Computed values

Calculations on Ga2MgTi (P4/mmm) (-0.8% uniaxial strain along [001]) with DFT-PBEsol (remark: without LO-TO splitting) yield a highest phonon wavenumber at q = 0 (without LO–TO splitting) of 325 1/cm.

With DFT (r2SCAN), we obtain for orthorhombic Cu2GeSe3 (remark: without LO-TO splitting) a highest phonon wavenumber at q = 0 (without LO–TO splitting) of 270 1/cm.

With MACE-MPA-0 (machine-learned potential), we obtain for Ba4CaSe5 (R-3m) (remark: without LO-TO splitting) a highest phonon wavenumber at q = 0 (without LO–TO splitting) of 200 1/cm.

With PET-OMat-S (machine-learned potential), we obtain for B3N2P (I-4m2) (remark: without LO-TO splitting) a highest phonon wavenumber at q = 0 (without LO–TO splitting) of 969 1/cm.

Calculations on HfS2Te2Zr (P-3m1) (+1.5% biaxial strain in the (0001) plane) with r²SCAN+rVV10 (remark: without LO-TO splitting) yield a highest phonon wavenumber at q = 0 (without LO–TO splitting) of 302 1/cm.

Calculations on Pb5SSe3Te (I4mm) with GFN1-xTB (tight binding) (remark: without LO-TO splitting) yield a highest phonon wavenumber at q = 0 (without LO–TO splitting) of 260 1/cm.

Calculations on AlCCo2Fe (P4/mmm) (+1% biaxial strain in the (100) plane) with DFT (r2SCAN) (remark: without LO-TO splitting) yield a highest phonon wavenumber at q = 0 (without LO–TO splitting) of 674 1/cm.

Calculations on ε-Cu3Sn (Pmmn) (+1.6% biaxial strain in the (001) plane, other dimensions held) with DFT-PBEsol (remark: without LO-TO splitting) yield a highest phonon wavenumber at q = 0 (without LO–TO splitting) of 204 1/cm.

Calculations on VCr (Pm-3m) with PET-OMAD-S (machine-learned potential) (remark: without LO-TO splitting) yield a highest phonon wavenumber at q = 0 (without LO–TO splitting) of 322 1/cm.

With DFT-PBEsol, we obtain for Pb6S5Te (C2/m) (remark: without LO-TO splitting) a highest phonon wavenumber at q = 0 (without LO–TO splitting) of 211 1/cm.

With DFT (r2SCAN), we obtain for CrLu2O6 (I-42m) (remark: without LO-TO splitting) a highest phonon wavenumber at q = 0 (without LO–TO splitting) of 981 1/cm.

Calculations on CSi3 (P-6m2) (+2.25% biaxial strain in the (0001) plane, other dimensions held) with hybrid DFT (HSE06) (remark: without LO-TO splitting) yield a highest phonon wavenumber at q = 0 (without LO–TO splitting) of 764 1/cm.

With SevenNet-0 (machine-learned potential), we obtain for PtTeY2 (R-3m) (remark: without LO-TO splitting) a highest phonon wavenumber at q = 0 (without LO–TO splitting) of 152 1/cm.

Calculations on Ag2Ba2H2SeTe (P4mm) with hybrid DFT (HSE06) (remark: without LO-TO splitting) yield a highest phonon wavenumber at q = 0 (without LO–TO splitting) of 805 1/cm.

Calculations on Co5Pt (Cmmm) with SevenNet-0 (machine-learned potential) (remark: without LO-TO splitting) yield a highest phonon wavenumber at q = 0 (without LO–TO splitting) of 219 1/cm.

With DFT (r2SCAN), we obtain for Cu2ZnPbTe4 (I-42m) (remark: without LO-TO splitting) a highest phonon wavenumber at q = 0 (without LO–TO splitting) of 187 1/cm.

Calculations on Ge2Si5Sn (P3m1) with hybrid DFT (HSE06) (remark: without LO-TO splitting) yield a highest phonon wavenumber at q = 0 (without LO–TO splitting) of 491 1/cm.

With MACE-MPA-0 (machine-learned potential), we obtain for MoPd (Pmma) (remark: without LO-TO splitting) a highest phonon wavenumber at q = 0 (without LO–TO splitting) of 196 1/cm.

When unstrained AgCNS (C2/c) is measured, the highest zone-centre phonon is 2150 cm⁻¹ (powder, Raman). Calculations on AgCNS (Pnnm) (+1.5% biaxial strain in the (001) plane) with DFT-PBEsol (remark: without LO-TO splitting) yield a highest phonon wavenumber at q = 0 (without LO–TO splitting) of 2147 1/cm.

With HSE03, we obtain for ZrTiNi (P4/nmm) (on the lattice of ZrTiPd) (remark: without LO-TO splitting) a highest phonon wavenumber at q = 0 (without LO–TO splitting) of 264 1/cm.

With PET-OMat-S (machine-learned potential), we obtain for Pt3Ru2 (R-3m) (+0.8% biaxial strain in the (0001) plane) (remark: without LO-TO splitting) a highest phonon wavenumber at q = 0 (without LO–TO splitting) of 245 1/cm.

With PET-OMAD-S (machine-learned potential), we obtain for Pd5Sr (P6/mmm) (remark: without LO-TO splitting) a highest phonon wavenumber at q = 0 (without LO–TO splitting) of 254 1/cm.

With DFT (LDA), we obtain for Mo3Ir (Pm-3n) (at 7.5 GPa) (remark: without LO-TO splitting) a highest phonon wavenumber at q = 0 (without LO–TO splitting) of 313 1/cm.

With hybrid DFT (HSE06), we obtain for Cu2LaO2ScTe2 (P4mm) (remark: without LO-TO splitting) a highest phonon wavenumber at q = 0 (without LO–TO splitting) of 456 1/cm.

With MACE-MPA-0 (machine-learned potential), we obtain for LaLuO6Sc2 (P3m1) (remark: without LO-TO splitting) a highest phonon wavenumber at q = 0 (without LO–TO splitting) of 649 1/cm.

With PET-OMat-S (machine-learned potential), we obtain for Fe2NiPt3 (C2/m) (remark: without LO-TO splitting) a highest phonon wavenumber at q = 0 (without LO–TO splitting) of 255 1/cm.

With DFT (r2SCAN), we obtain for AlAs5Ga2In2 (I-4m2) (on the lattice of In2Ga2AlSb5) (remark: without LO-TO splitting) a highest phonon wavenumber at q = 0 (without LO–TO splitting) of 289 1/cm.

When unstrained CSi (3-layer polytype, F-43m) is measured, the highest zone-centre phonon is 795 cm⁻¹ (Raman). Calculations on moissanite-6H (CSi) (+2.4% biaxial strain in the (0001) plane) with DFT-PBEsol (remark: without LO-TO splitting) yield a highest phonon wavenumber at q = 0 (without LO–TO splitting) of 909 1/cm.

Calculations on L12 GaNi3 with DFT (r2SCAN) (remark: without LO-TO splitting) yield a highest phonon wavenumber at q = 0 (without LO–TO splitting) of 289 1/cm.

When PtTe (R-3m) is measured, the highest zone-centre phonon is 185.1 cm⁻¹ (film, Raman). With hybrid DFT (HSE06), we obtain for PtTe (R3m) (remark: without LO-TO splitting) a highest phonon wavenumber at q = 0 (without LO–TO splitting) of 197 1/cm.

Calculations on BeTe3Zn2 (P3m1) (at 1 GPa) with PET-MAD-S 1.6+D3(BJ) (machine-learned potential) (remark: without LO-TO splitting) yield a highest phonon wavenumber at q = 0 (without LO–TO splitting) of 472 1/cm.

With DFT (r2SCAN), we obtain for Ca3La2 (R-3m) (at 2 GPa) (remark: without LO-TO splitting) a highest phonon wavenumber at q = 0 (without LO–TO splitting) of 170 1/cm.